Q: What does r²SCAN+rVV10 give for tin(II) bromide (SnBr₂) (space group P3̄m1)?
A: The shear modulus (Hill average) is 7.45 GPa, the Young's modulus (Hill average) is 19.37 GPa, the elastic constant C11 is 33.08 GPa, the elastic constant C12 is 11.66 GPa and the elastic constant C13 is 10.64 GPa.

Q: What does MACE-MPA-0+D3(BJ) (machine-learned potential) give for GaSSeTl (space group P6₃mc)?
A: The shear modulus (Hill average) is 12.29 GPa, the Young's modulus (Hill average) is 32.26 GPa, the elastic constant C11 is 58.63 GPa, the elastic constant C12 is 20.48 GPa, the elastic constant C13 is 14.07 GPa and the elastic constant C33 is 46.37 GPa.

Q: What does PET-OMat-S (machine-learned potential) give for VCu3 (space group Fm-3m)?
A: The shear modulus (Hill average) is 51.27 GPa, the Young's modulus (Hill average) is 138.8 GPa, the elastic constant C11 is 275.8 GPa, the elastic constant C12 is 48.45 GPa, the elastic constant C13 is 148.6 GPa and the elastic constant C33 is 176.5 GPa.

Q: What does PBEsol give for LiTiCoSn (space group F-43m) (on the lattice of LiTiRhSn)?
A: The shear modulus (Hill average) is 53.01 GPa, the Young's modulus (Hill average) is 131.9 GPa, the elastic constant C11 is 150.7 GPa, the elastic constant C12 is 53.66 GPa and the elastic constant C44 is 56.24 GPa.

Q: What does rVV10 give for tin ditelluride (SnTe₂) (space group Pa3̄) (Pbca prior to optimization)?
A: The shear modulus (Hill average) is 3.84 GPa, the Young's modulus (Hill average) is 11.06 GPa, the elastic constant C11 is 37.77 GPa, the elastic constant C12 is 27.68 GPa, the elastic constant C44 is 3.20 GPa and the energy relative to the pyrite structure is 0.000 meV/atom.

Q: What does PET-OMat-S+D3(BJ) (machine-learned potential) give for dry ice (carbon dioxide)?
A: The shear modulus (Hill average) is 2.01 GPa, the Young's modulus (Hill average) is 5.48 GPa, the elastic constant C11 is 8.15 GPa, the elastic constant C12 is 5.81 GPa, the elastic constant C44 is 2.89 GPa and the Poisson's ratio (Hill average) is 0.361.
In the lab, it shows a Young's modulus of 13.12 GPa (solid, 80 K) and a Poisson's ratio of 0.26 (80 K).

Q: What does HSE06 give for CaPbTe₂ (space group P4/mmm) (at the lattice parameters of CaSnTe₂)?
A: The shear modulus (Hill average) is 26.47 GPa, the Young's modulus (Hill average) is 67.07 GPa, the elastic constant C11 is 85.19 GPa, the elastic constant C12 is 49.87 GPa, the elastic constant C13 is 11.84 GPa and the elastic constant C33 is 114.7 GPa.

Task: estimate the PBEsol result for ordered Ge₀.₅Sn₀.₅S₀.₂₅Te₀.₇₅ (space group P4/mmm).
Answer: shear modulus (Hill average) 29.16 GPa, Young's modulus (Hill average) 74.14 GPa, elastic constant C11 95.38 GPa, elastic constant C12 60.82 GPa, elastic constant C13 6.92 GPa and elastic constant C33 146.6 GPa

Task: estimate the PET-OMat-S (machine-learned potential) result for HgMn₂PbTe₄ (space group C2/m).
Answer: shear modulus (Hill average) 15.65 GPa, Young's modulus (Hill average) 41.44 GPa, Poisson's ratio (Hill average) 0.324, longitudinal speed of sound in a polycrystal 2.813 km/s, transverse speed of sound in a polycrystal 1.434 km/s and elastic Debye temperature 157.5 K

Task: estimate the MACE-MPA-0 (machine-learned potential) result for HgScAu (space group Cmcm).
Answer: shear modulus (Hill average) 29.34 GPa, Young's modulus (Hill average) 78.99 GPa, energy relative to the P-62m structure -53.76 meV/atom, Poisson's ratio (Hill average) 0.346, longitudinal speed of sound in a polycrystal 3.225 km/s and transverse speed of sound in a polycrystal 1.565 km/s

Task: estimate the PET-OMat-S (machine-learned potential) result for CoP₄Rh₃S₄ (space group R3).
Answer: shear modulus (Hill average) 106.7 GPa, Young's modulus (Hill average) 260.4 GPa, elastic constant C11 292.9 GPa, elastic constant C12 79.58 GPa, elastic constant C13 96.34 GPa and elastic constant C33 266.1 GPa

Task: estimate the PET-OMat-S (machine-learned potential) result for BiSbSn₂Te₅ (space group P1) (P1 ordering, 67% unlike pairs).
Answer: shear modulus (Hill average) 15.64 GPa, Young's modulus (Hill average) 38.69 GPa, highest zone-centre vibration of the computed cell 140.6 cm⁻¹, energy relative to the Cm order 0.503 meV/atom, Poisson's ratio (Hill average) 0.237 and longitudinal speed of sound in a polycrystal 2.693 km/s

Q: What does optPBE-vdW give for Hg₂STe₂Zn (space group I4̄m2)?
A: The shear modulus (Hill average) is 13.41 GPa, the Young's modulus (Hill average) is 36.20 GPa, the elastic constant C11 is 63.92 GPa, the elastic constant C12 is 22.77 GPa, the elastic constant C13 is 34.53 GPa and the elastic constant C33 is 50.69 GPa.

Q: What does r²SCAN give for ordered Mg₀.₆Cd₀.₂Hg₀.₂Se₀.₂Te₀.₈ (space group Cm)?
A: The shear modulus (Hill average) is 13.96 GPa, the Young's modulus (Hill average) is 37.49 GPa, the Poisson's ratio (Hill average) is 0.343, the longitudinal speed of sound in a polycrystal is 3.447 km/s and the transverse speed of sound in a polycrystal is 1.686 km/s.

Task: estimate the PET-OMat-S (machine-learned potential) result for CoMnNi₂ (space group C2/m).
Answer: shear modulus (Hill average) 73.58 GPa, Young's modulus (Hill average) 186.8 GPa, Poisson's ratio (Hill average) 0.270, longitudinal speed of sound in a polycrystal 5.247 km/s, transverse speed of sound in a polycrystal 2.947 km/s and elastic Debye temperature 434.7 K

Task: estimate the r²SCAN result for As₂Ga₃P (space group I4̄m2) (at the lattice parameters of In₃PAs₂).
Answer: shear modulus (Hill average) 32.70 GPa, Young's modulus (Hill average) 63.88 GPa, elastic constant C11 66.89 GPa, elastic constant C12 -5.52 GPa, elastic constant C13 0.54 GPa and elastic constant C33 58.29 GPa